We ran PBEsol on KCsSe (F4̄3m) and found that its bulk modulus B0 is 15 GPa.
We ran GFN1-xTB (tight binding) on Al₄P₃Sb (Amm2) (-3.6% [100] uniaxial strain, lateral dimensions fixed) and found that its elastic strain energy is 12.21 meV/atom and its uniaxial stress (+ tensile, − compressive) is -5.111 GPa.
We ran BEEF-vdW on Al₅Sb₃As₂ (Cm) (biaxial ε∥ = +2.25%, (001) plane) and found that its atomic volume is 28 A^3/atom.
When tungsten trifluoride (WF₃) (C2/m) (biaxial ε∥ = +2.4%, (001) plane) is calculated with rVV10 (remark: without LO-TO splitting), the maximum zone-center phonon frequency (no LO-TO splitting) is 551 cm^-1.
When unstrained MnS2 (Pa-3) is measured, the ordered moment is 5 μB (for Mn, 4.2 K). We ran optB88-vdW on manganese disulfide (MnS₂) (R3̄m) (ε_biax = +3.6% in the (0001) plane, all other strains zero) and found that its maximum site-projected spin moment is 2.974 Bohr magnetons.
When SrMg₂SbBi (P3m1) is calculated with PBEsol, the mh* (harmonic average over directions) is 0.159 m0, the shear modulus (VRH average) is 25.28 GPa, the aggregate Young's modulus Y (VRH) is 62.21 GPa, the elastic stiffness coefficient c11 is 74.56 GPa and the elastic stiffness coefficient c12 is 24.47 GPa.
We ran MN15 on Cd4S3Se (R3m) and found that its theoretical band gap is 2.9 eV.
We ran PBEsol on ZnCuPt₂ (I4/mmm) and found that its atomic volume is 14 A^3/atom.
When TaCs₂OI₄Br (I4mm) is calculated with r2SCAN+D3(BJ)-ATM, the atomic volume is 40 A^3/atom.
We ran HSE06 on W₃Mo (P4/mmm) and found that its atomic volume is 16 A^3/atom.
We ran PBEsol on Nb₅TaN₆ (R32) (remark: without LO-TO splitting) and found that its maximum zone-center phonon frequency (no LO-TO splitting) is 615 cm^-1.
When Ca₆SeS₅ (P6̄2m) is calculated with PBEsol, the static relative permittivity is 12.
We ran r2SCAN+D3(BJ)-ATM on Au₂Ca₄AsP (P2/m) and found that its ΔHf is -1.0 eV atom⁻¹.
We ran PBEsol on In₂Zn₂SrBa (P3̄m1) and found that its elastic stiffness coefficient c33 is 44.38 GPa, its elastic stiffness coefficient c44 is 19.93 GPa, its Poisson's ratio from the Hill-averaged bulk and shear moduli is 0.238, its longitudinal acoustic velocity (polycrystalline average) is 3.455 km s⁻¹, its speed of sound (shear waves, polycrystal) is 2.024 km s⁻¹ and its elastic Debye temperature θD is 220.4 K.
We ran PBEsol on Cu₂ScLuO₂Te₂ (P4mm) and found that its lowest q = 0 optical phonon frequency ν_opt (minus sign if imaginary) is 50.32 cm^-1.
When SnCu₂Cl₆ (R3) (ε_biax = +3% in the (0001) plane, all other strains zero) is calculated with RS-DDH, the theoretical band gap is 2.5 eV.
When krypton (Kr) (Pm3̄n) is calculated with rVV10, the atomic volume is 45 A^3/atom.
When InCd₂KTe₂Se₂ (Fmm2) is calculated with r2SCANh, the theoretical band gap is 1.6 eV.
We ran vdW-DF3-opt2 on Ta₂S₅ (C2/c) and found that its theoretical band gap is 0.4 eV.
We ran HSE06 on CuEuGe₃ (I4mm) and found that its net spin moment is 1.4 μB per atom.
In experiments on unstrained PdTe2 (P-3m1), the volume is 23.90 Å³/atom (113 K, diffraction). We ran LDA on palladium ditelluride (PdTe₂) (P3̄m1) (-1.5% uniaxial strain parallel to [0001]) and found that its atomic volume is 23 A^3/atom.
We ran PBEsol on NbTaAu₂Ag₄S₈ (P4̄m2) (ε_biax = -3% in the (001) plane, all other strains zero) and found that its elastic strain energy is 12.34 meV/atom and its direction-averaged in-plane stress σip (positive for tension) is -2.745 GPa.
We ran PBEsol on MgCu₂I₄ (I4̄2m) and found that its ΔHf is -0.7 eV atom⁻¹.
When Ga₅P₄Sb (Imm2) is calculated with LDA, the atomic volume is 21 A^3/atom.